AuCu<sub>2</sub>Ti (F-43m, cubic) was studied in GGA-PBE, where its E<sub>form</sub> equals -0.2 eV atom⁻¹.

LiAg2Pb (Fm-3m) (on the lattice of LiAg2Sn) was studied in PBEsol+D3(BJ), where its DOS within ~0.2 eV of E<sub>F</sub> equals 0.239 states/eV per atom and its mean Fermi velocity ⟨v<sub>F</sub>⟩ equals 10.65 10⁵ m/s.

A free-standing 2D crystal of hafnium nitride iodide (HfNI) (-2% equibiaxial in-plane strain) was studied in GGA-PBEsol, where its avg. NN distance r<sub>NN</sub> equals 2.421 Å, its vertical height h between the lowest and highest atoms equals 6.989 Å, its smallest first-neighbour distance of iodine equals 3.027 Å and its maximum first-shell bond length around iodine equals 3.598 Å.

Within GGA-PBE, sodium hexachlorotitanate (Na<sub>2</sub>TiCl<sub>6</sub>) (Fm-3m, cubic) (remark: doubtful) is found to have an electron effective mass of 1.79 m_e.

Within PBE+D3(BJ)+U, a free-standing 2D crystal of CdSn<sub>5</sub>O<sub>6</sub> (remark: doubtful) is found to have an electron affinity of 3.2 eV.

Within PET-MAD-S 1.6 (machine-learned potential), TaWMo<sub>2</sub> (P2/m, monoclinic) (remark: without LO-TO splitting) is found to have a highest Γ-point phonon frequency of 217 cm-1.

Within HSEsol, a free-standing 2D crystal of BiScSeTe<sub>2</sub> (+4.8% uniaxial strain along the shortest lattice vector) is found to have a calculated direct band gap of 1.422 eV.

Within PET-OMAD-S (machine-learned potential), SnZn<sub>4</sub>SeTe<sub>4</sub> (R3m, rhombohedral) is found to have a volume per atom of 25 Å³/atom.

Within PBE0@PBE, Al2AsPO8 (P222) (-1.6% biaxial strain in the (100) plane) is found to have a calculated band-gap energy of 6.2 eV.

Within GGA-PBE, trigonal tellurium (P3<sub>1</sub>21, trigonal) is found to have a volume per atom of 35 Å³/atom. Experiment gives Te (P3121) a volume of 33.77 Å³/atom (diffraction).

Ta<sub>2</sub>NbWO<sub>8</sub> (C2/m, monoclinic) was studied in GGA-PBE, where its smallest first-neighbour distance of niobium equals 2.033 Å and its maximum first-shell bond length around niobium equals 2.104 Å.

W<sub>6</sub>PdZn (P4/mmm, tetragonal) (-2.4% strain along [110], no Poisson relaxation) was studied in GGA-PBE, where its DOS within ~0.2 eV of E<sub>F</sub> equals 0.594 states/eV per atom, its E(ε) − E(0) equals 12.97 meV atom⁻¹ and its tension-positive uniaxial stress equals -11.20 GPa.